| Formula | Symmetry | System | Method | Remark | Result | experimental value |
|---|---|---|---|---|---|---|
| Cs2CeBr6 | P-3m1 | on the lattice of Cs2CeCl6 | r²SCAN+rVV10 | - | calculated E_g (direct) 1.484 eV | - |
| Zn2Cd3Se4Te | R3m, no. 160 | - | HSE | - | enthalpy of formation -0.72 eV atom⁻¹ | - |
| Sn5Pt2 | R-3m, no. 166 | - | r²SCAN | - | unit-cell parameter a 4.579 angstrom; unit cell dimension c 27.46 angstrom; crystal density 9.825 g/cm³; mean nearest-neighbour distance 2.792 angstrom | - |
| AuPd5Ge3 | P63/mcm, no. 193 | P = 2.5 GPa | PET-OMat-S (machine-learned potential) | - | atomic volume 15.5 A^3/atom | - |
| CuPtW | I4mm, no. 107 | - | GGA-PBEsol | doubtful: two programs disagree under PBEsol | 589 nm extinction coefficient 2.787 | - |
| RuPd8 | I4/mmm | - | HSE | - | atomic volume 15.0 A^3/atom | - |
| Mn2Ag | I4/mmm | - | MACE-MPA-0 (machine-learned potential) | not the ground state | G_Hill 33.87 GPa; VRH Young's modulus 88.95 GPa; elastic stiffness coefficient c11 149.8 GPa; elastic stiffness coefficient c12 36.49 GPa; elastic stiffness coefficient c13 73.89 GPa; elastic stiffness coefficient c33 76.04 GPa | - |
| La4Ti3O12 | R-3 | - | DD-RSH-CAM | - | calculated energy gap 5.55 eV | band gap = 3.95 eV (powder, diffuse reflectance onset) |
| B4P3As | R3m, no. 160 | - | LDA | - | calculated energy gap 1.06 eV | - |
| AuGaSe2 | R-3m | - | PET-OMAD-S (machine-learned potential) | - | bulk modulus 60 GPa | - |
| NiCoHfSi3 | R3m, no. 160 | - | GGA-PBEsol | - | enthalpy of formation -0.57 eV atom⁻¹ | - |
| FeZr2Si3 | P63/mmc, no. 194 | - | GGA-PBEsol | - | bulk modulus 178 GPa | - |
| Hf3Pt | Pm-3n | - | HSE | without LO-TO splitting | ω_max(Γ) 192 cm^-1 | - |
| stibnite antimony trisulfide | - | (100) in-plane biaxial strain of +1.5% | rev-vdW-DF2 | - | atomic volume 24.6 A^3/atom | unstrained Sb2S3 (Pnma): volume = 24.25 Å³/atom (diffraction) |
| CrS2 | P-3m1 | - | r²SCAN+rVV10 | - | magnetization M 0.71 μB per atom | - |
| CaMgNiGa2 | P4/mmm | - | PET-OMat-S (machine-learned potential) | - | enthalpy of formation -0.27 eV atom⁻¹ | - |
| SnHgCuLiTe4 | I-4, no. 82 | - | SevenNet-0 (machine-learned potential) | - | minimum optical phonon frequency ω_min at the Γ point (imaginary modes negative) 32.49 cm^-1 | - |
| Sb4As2SeS2 | P1 | Cm order | GGA-PBEsol | - | crystal density 5.647 g/cm³; mean nearest-neighbour distance 2.693 angstrom | - |
| pyrochlore lanthanum stannate | - | - | r²SCAN | - | unit-cell parameter a 10.73 angstrom; crystal density 6.748 g/cm³; mean nearest-neighbour distance 2.147 angstrom; d_min(Sn–first shell) 2.081 angstrom; maximum distance from Sn to its first-shell neighbors 2.081 angstrom | a = 10.697 Å (cubic pyrochlore, powder XRD) |
| MoAu2O4 | Fd-3m, no. 227 | - | AM05 | doubtful: it includes the strain energy of another functional's geometry | enthalpy of formation -0.69 eV atom⁻¹ | - |
| VCoO4 | P2/c, no. 13 | - | SevenNet-l3i5 (machine-learned potential) | - | atomic volume 9.4 A^3/atom | - |
| In2BNP2 | Cm, no. 8 | - | HSE | - | calculated E_g (direct) 0.662 eV | - |
| CoZn13 | C2/m | - | LDA | - | calculated energy gap 0.00 eV | - |
| AlNi3U2 | P63/mmc, no. 194 | - | SevenNet-0 (machine-learned potential) | - | enthalpy of formation -0.33 eV atom⁻¹ | - |